Computed values

V$_{3}$B$_{4}$ (space group No. 71) ([001] axis strained uniaxially by -1.5%) was studied in MACE-MPA-0 (machine-learned potential), where its volume equals 9 Å³ per atom. As measured, unstrained V3B4 (Immm) has a volume of 8.52 Å³/atom (diffraction).